Computed values

orthorhombic Ga2AlAsP2 in C2221; PBEsol; formation energy: -0.42 eV/atom
trigonal HgSnS in P3m1; r2SCAN; formation energy: -0.23 eV/atom
Li2AcBS4 in I-42m, (100) surface, 15.8 Å film; HSE06; calculated smallest direct gap: 2.812 eV
Ga8SeS7 in Cm; rev-vdW-DF2; volume: 22.1 Å³/atom
IrCuB in Fdd2; PBEsol; volume: 11.5 Å³/atom [expt.: volume = 11.74 Å³/atom (diffraction)]
RhPt2Bi4, (001)-oriented slab, around 12 Å in thickness, indices relative to the ordered structure's axes, outermost Bi exchanged for Sb; HSE06; density of states within about 0.2 eV of the Fermi level: 0.436 states/eV per atom
monoclinic SrLa2Ag2Al7 in C2/m, neutral Vac_{La}, 36-atom supercell, elemental reference states; PET-OMat-S (machine-learned potential); formation energy: 2.53 eV
(110)-oriented tetragonal ordered In0.2Ga0.4Al0.4N surface in I4mm, d_slab = 8.6 Å; HSE12; calculated smallest direct gap: 2.603 eV
trigonal Sr6RhPt in P-31c, neutral Vac_{Pt}, 32-atom supercell; HSE06; density of states within about 0.4 eV of the Fermi level: 0.548 states/eV per atom
(10-10)-oriented trigonal MnHfSb2 surface in P-3m1, d_slab = 3.4 Å; PBEsol; mean distance to the nearest neighbour: 2.710 Å; distance between the film's outermost nuclei: 2.176 Å; shortest distance between two atoms: 2.663 Å
MgCd2ZnTe4 in P1, In substituting for Mg, 1 in 4; AK13; calculated widest gap near the Fermi level: 1.759 eV; calculated gap between filled and empty levels: 0.000 eV
RuPt4Pd in P4/mmm, (110) surface, 5.8 Å film; HSE06 (remark: doubtful: it includes the strain energy of another functional's geometry); surface energy: 2.18 J/m2
TiIr2 in Cmmm, (100) surface, 7.7 Å film; PBEsol; surface energy: 3.31 J/m2
(11-20)-oriented rhombohedral Ni2AuSn4 surface in R-3m, d_slab = 6.3 Å; HSEsol (remark: doubtful: it includes the strain energy of another functional's geometry); surface energy: 1.03 J/m2
(100)-oriented tetragonal TaMoO4 surface in I41md, d_slab = 6.9 Å; PET-OMat-S (machine-learned potential); surface energy: 0.80 J/m2
Sr4Pt2Au in R-3m; PBEsol; density of states within about 0.2 eV of the Fermi level: 0.582 states/eV per atom
tetragonal ordered Ge0.5Si2.5N4 in I-4, neutral N_{i}, 28-atom supercell; PBEsol; net spin moment of the cell: 1 μB; largest spin moment on one atom: 0.224 μB
(100)-oriented tetragonal Ti5In2Sb surface in I4/mmm, d_slab = 10.4 Å; r2SCAN; work function: 4.12 eV
tetragonal Fe2PtNi in I4/mmm, neutral Vac_{Ni}, 32-atom supercell, elemental reference states; SevenNet-l3i5 (machine-learned potential); formation energy: 1.59 eV
rhombohedral SnSb2Te4 in R-3m, Re_{Sb}, site fraction 1/8; r²SCAN+rVV10; substitution energy: 1.98 eV
(100)-oriented monoclinic Pd5Au surface in C2/m, d_slab = 9.0 Å; HSE06 (remark: doubtful: it includes the strain energy of another functional's geometry); surface energy: 1.25 J/m2
gamma-GaSe, Sc_{Ga} (site 2 of 2), site fraction 1/14; PET-OMat-S+D3(BJ) (machine-learned potential) (remark: doubtful: this method may have relaxed the cell to another structure than the given one); substitution energy: -0.88 eV
ZrNb2VN4 in Imm2, (100) surface, 7.4 Å film; optPBE-vdW; density of states within about 0.2 eV of the Fermi level: 0.654 states/eV per atom
monoclinic AgCuNiSn in P21/m; r2SCAN; lattice constant a: 5.346 Å; lattice constant b: 4.345 Å; lattice constant c: 5.530 Å; density: 9.620 g/cm³; mean distance to the nearest neighbour: 2.585 Å; β of the conventional cell: 110.4 °